optB86b-vdW predicts that monoclinic gallium sesquisulfide (Cc) has a calculated energy band gap of 1.80 eV. Experimentally, it has a band gap of 3.05 eV (monoclinic, single crystal, 300 K, thermoreflectance).
DFT-HSE06 predicts that InGa4PAs4 (R3m) has a calculated energy band gap of 0.94 eV.
DFT-r2SCAN gives In4BiAs2Sb (C222) (C222 atomic arrangement) an enthalpy of formation of -0.24 eV/atom.
PET-OMat-S (machine-learned potential) gives FeCo6Ge (P-6m2) a volume of 11.0 Å^3/atom.
MACE-MPA-0+D3(BJ) (machine-learned potential) predicts that As2TeO6 (Cmce) has a volume of 14.2 Å^3/atom.
DFT-PBEsol predicts that HfPdAgAl (P42/mmc) has a volume of 16.7 Å^3/atom.
DFT-PBEsol predicts that Zn5HgSe3Te3 (P3m1) (at a pressure of 1 GPa) has an absorption edge at α = 10 μm⁻¹ of 2.489 eV, a R at 589 nm of 28.85 %, a n at 589 nm of 3.296, an imaginary part of the refractive index at 589 nm of 0.274, a n at 193 nm of 1.641 and an imaginary part of the refractive index at 193 nm of 2.445.
DFT-r2SCAN predicts that AuNbN2 (R-3m) has an enthalpy of formation of -0.48 eV/atom.
PET-OMAD-S+D3(BJ) (machine-learned potential) gives Sb2S7 (P-1) an enthalpy of formation of -0.11 eV/atom.
DFT-r2SCAN gives Na4NpO5 (I4/m) (remark: doubtful) a c44 of 46.10 GPa, a Voigt-Reuss-Hill Poisson ratio ν_VRH of 0.215, a polycrystalline longitudinal sound velocity of 4.547 km s⁻¹, a transverse sound velocity vt of the polycrystalline aggregate of 2.739 km s⁻¹ and a Debye temperature derived from elastic moduli of 384.9 K.
DFT (LDA) gives SrIn (R-3m) (initial structure: CuPt type) (remark: doubtful: it includes the strain energy of another functional's geometry) an enthalpy of formation of -0.23 eV/atom.
AM05 gives MgCu2O3 (Pmmn) (+1.5% shear strain between [100] and [001]) a mean density of states in a window of roughly ±0.4 eV centred on EF of 0.372 states/eV per atom, an E_strain of 0.409 meV atom⁻¹ and a shear stress σs of 0.853 GPa.
DFT-HSE06 gives CaMg2S3 (C2/m) a D_calc of 2.643 g/cm3, a mean nearest-neighbor separation of 2.624 Å, a lattice parameter a of 6.579 Å, a cell length b of 11.40 Å, a unit-cell edge length c of 6.569 Å and a β angle of the conventional unit cell of 109.4 degrees.
DFT-HSE06 gives BaSrMgGa2P4 (Cm) a calculated smallest valence-to-conduction band gap at the same k-point of 1.209 eV.
HISS gives 1T-silicon ditelluride (+2.4% uniaxial strain parallel to [1-100]) (remark: doubtful: the k-mesh, or the interpolation on it, may be too coarse) a mean density of states in a window of roughly ±0.2 eV centred on EF of 0.277 states/eV per atom and a mean carrier speed at the Fermi energy of 5.206 10⁵ m/s.
DFT-r2SCAN gives Mn2Fe2PtNi3 (C2/m) a magnetic moment per atom of 0.00 μB per atom.
PET-OMat-S (machine-learned potential) predicts that SrSiVBiO8 (P3) has a volume of 14.1 Å^3/atom.
PBE+U predicts that Cs2Fe3SnF12 (R-3m) has a maximum atom-resolved spin moment of 3.790 μ_B.
MACE-MPA-0 (machine-learned potential) predicts that CoPtSi2 (P21) has an enthalpy of formation of -0.47 eV/atom.
SevenNet-0 (machine-learned potential) gives Sr4Al5Cd (Amm2) (remark: doubtful: it relaxed to a cell whose proportions differ from the given one's by over 8%) a bulk modulus of 32 GPa.
TM predicts that CH3N3O2S (P-1) (remark: doubtful) has a harmonic mean of the directional hole effective masses of 4.572 m₀.
rSCAN gives CoNi2Si2 (I4/mmm) a magnetic moment per atom of 0.42 μB per atom.
v2-sregTM gives Er6In2N (Fm-3m) (at the lattice parameters of La6In2N) a calculated energy band gap of 0.00 eV.
MACE-MPA-0 (machine-learned potential) predicts that NbCrPt6 (P4/mmm) (remark: without LO-TO splitting) has a highest-frequency Γ mode without LO–TO splitting of 202 cm-1.
DFT-r2SCAN gives Zr4CrC2N3 (I4mm) (remark: not the ground state) a magnetic moment per atom of 0.27 μB per atom.
DFT-r2SCAN predicts that Hg5S3Se2 (Cm) has an enthalpy of formation of -0.21 eV/atom.
r2SCAN-L gives Magnéli phase V9O17 (+1.5% isotropic strain within the (001) plane) (remark: doubtful: the cells may differ in a second way, such as a distortion that only some of them made, so their differences needn't come from the stated change) a mean density of states in a window of roughly ±0.4 eV centred on EF of 0.471 states/eV per atom and a maximum atom-resolved spin moment of 1.423 μ_B.
DFT-PBEsol predicts that NaMnPO5 (P-1) has an enthalpy of formation of -2.10 eV/atom.
DFT-r2SCAN predicts that Sr3MgV2O9 (P-3m1) has a magnetic moment per atom of 0.00 μB per atom.
PET-OMat-S (machine-learned potential) predicts that Ag2PbS3 (Cmc21) has an enthalpy of formation of -0.10 eV/atom.
DFT (LDA) predicts that L12 FePt3 (Pm-3m) (+1.6% biaxial strain in the (001) plane, other dimensions held) (remark: not the ground state) has a magnetic moment per atom of 1.04 μB per atom. Experiment gives unstrained FePt3 (disordered, Fm-3m) a saturation moment per atom of 1 μB (disordered by plastic deformation, 24.9 at.% Fe).
HSE06+D3 predicts that C10H10Br6IN2P (C2/m) (at a pressure of 1 GPa) has a calculated energy band gap of 1.61 eV.